Calculated properties

Crystal & Space group & Case & Method & Remark & Result & measured \\
\hline
Ga8Se7S & Pm, no. 6 & - & r2SCAN+D4 & - & calculated smallest direct gap 1.459 eV & - \\
TiNb3Ru4 & P4/mmm, no. 123 & under biaxial strain of -1.2% in the (001) plane & PBEsol & - & electronic density of states near the Fermi level (within about 0.2 eV) 1.169 states/eV per atom & - \\
KLaCr2O6 & P4/mmm, no. 123 & under an applied pressure of 2 GPa & PBE & without LO-TO splitting & highest phonon wavenumber at q = 0 (without LO–TO splitting) 551 cm-1 & - \\
MoAs2 (molybdenum diarsenide) & I4/mmm, no. 139 & - & PBE+D3(BJ) & - & volume 15.7 Å³/atom & MoAs2 (C2): volume 16.77 Å³/atom (diffraction) \\
InGaO3 & R32, no. 155 & - & LDA & - & E_form -2.00 eV per atom & - \\
cubic lead titanate & - & relaxed from Pm-3m & vdW-DF-C09 & - & E_form -2.60 eV per atom & PbTiO3 (macedonite, P4mm): formation enthalpy -1198.7 kJ/mol (298.15 K) \\
L12 Ni3Fe & - & - & MACE-MPA-0 (machine-learned potential) & - & volume 11.2 Å³/atom & volume 11.14 Å³/atom (diffraction) \\
Ru3Cu2NiAl6 & Cmmm, no. 65 & - & r2SCAN & - & E_form -0.64 eV per atom & - \\
rock-salt SrTe & Fm-3m & - & MS2 & - & volume 37.5 Å³/atom & - \\
KAlHf2O6 & Amm2 & - & PBEsol & doubtful & m_h* (harmonic average over directions) 2.164 mₑ & - \\
ScIn4GaN6 & C2/m, no. 12 & (001) in-plane biaxial strain of -2.4%, no out-of-plane cell relaxation & PBEsol & - & conduction-band effective mass 0.14 mₑ & - \\
LaLuO3 & P3m1 & +2.4% biaxial strain in the (0001) plane & PBE & - & lowest Γ-point phonon frequency excluding acoustic modes (imaginary reported as negative) 92.19 cm-1 & - \\
Ga4InP3As2 & Cm, no. 8 & - & GFN1-xTB (tight binding) & - & Θ_D (elastic) 319.3 K & - \\
CaPbTi2O6 & P4/mmm & - & LAK & - & E_form -3.04 eV per atom & - \\
Ga3P2Sb & P3m1, no. 156 & in the unit cell of Ga3As2Sb & PBEsol & - & bulk modulus B_0 47 GPa & - \\
PtCu6 & R-3m, no. 166 & under biaxial strain of -3% in the (0001) plane & WC & - & electronic density of states near the Fermi level (within about 0.2 eV) 0.321 states/eV per atom & - \\
delafossite silver indium oxide & R-3m, no. 166 & - & PBEsol & - & stiffness matrix element C33 316.9 GPa; stiffness matrix element C44 11.56 GPa & - \\
Mg3CdZn4O8 & Pm & - & vdW-DF2 & doubtful: it includes the strain energy of another functional's geometry & E_form -2.18 eV per atom & - \\
Mg6ZnS7 & R-3m, no. 166 & - & PBEsol & - & conduction-band effective mass 0.41 mₑ & - \\
TiCrC2 & R-3m & - & MACE-MPA-0 (machine-learned potential) & - & stiffness matrix element C44 198.1 GPa; Poisson's ratio ν_H in the Hill approximation 0.247; longitudinal wave speed c_L in a polycrystal 9.303 km/s; polycrystalline transverse sound velocity 5.389 km/s; Θ_D (elastic) 859.1 K & - \\
WMoSe4 & Pmma & +3% biaxial strain in the (100) plane & PBE+D3(BJ) & - & volume 20.8 Å³/atom & - \\
Ni2GeSi & Pmn2_1, no. 31 & uniaxial strain ε = +1.5% along [100] & PBE & - & cell parameter a 3.444 Å; cell parameter along the b axis 5.301 Å; c-axis length 5.703 Å; calculated density 6.957 g/cm³; mean nearest-neighbour (NN) spacing 2.322 Å; minimum first-shell coordination distance d_min of Si 2.279 Å & - \\
ZnO (zinc oxide) & P4/mmm, no. 123 & under biaxial strain of -1% in the (001) plane & rev-vdW-DF2 & - & cell parameter a 2.812 Å; calculated density 4.793 g/cm³; mean nearest-neighbour (NN) spacing 1.989 Å; minimum first-shell coordination distance d_min of O 1.989 Å; distance from O to its farthest first-shell neighbor 1.989 Å & unstrained ZnO (wurtzite, P63mc): density 5.675 g/cm³ (298 K, X-ray) \\
WMoO5 & Amm2, no. 38 & under biaxial strain of +1.2% in the (001) plane & r2SCAN & - & volume 13.4 Å³/atom & - \\
NaMn8O13 & R-3, no. 148 & - & PBE+U & - & E_form -1.93 eV per atom & - \\
BaPbNb2O6 & P4/mmm, no. 123 & - & LDA & - & volume 13.2 Å³/atom & - \\
rock-salt magnesium oxide & - & uniaxial strain ε = +1% along [111] & LDA & - & mean high-frequency relative permittivity 3.220; direction-averaged n(0) 1.795; optical birefringence (extraordinary minus ordinary) 0.005 & unstrained MgO (Fm-3m): refractive index 1.7 (approximate); unstrained MgO (rocksalt, Fm-3m): electronic permittivity 2.95 (single crystal, 295 K, infrared reflectance) \\
SnGeS2Se2 & - & sheet, +2% uniaxial strain along a shortest lattice vector, other dimensions held & r2SCAN & - & calculated smallest direct gap 0.772 eV & - \\
CdNi2Br6 & - & 2D form, ΔL/L_0 = +2% along the in-plane direction orthogonal to a shortest lattice vector, other dimensions clamped & LDA & - & largest on-site spin moment 1.314 μB; total energy per atom referenced to zero strain 2.174 meV per atom; in-plane uniaxial stress (+ tensile, − compressive) 0.876 N/m & - \\
cubic boron phosphide & - & - & PBE0@PBE & - & calculated smallest direct gap 4.955 eV & BP (F-43m): smallest direct gap 4.25 eV (film, photo- and electroreflectance) \\
Ge3C2S2 & P3, no. 143 & under biaxial strain of +2% in the (0001) plane & LDA & - & calculated E_gap 0.00 eV & - \\
HfZr2VN4 & Pmm2, no. 25 & magnetic moments reversed on every other (010) plane & PBE & - & net spin moment 0.00 μ_B/atom & - \\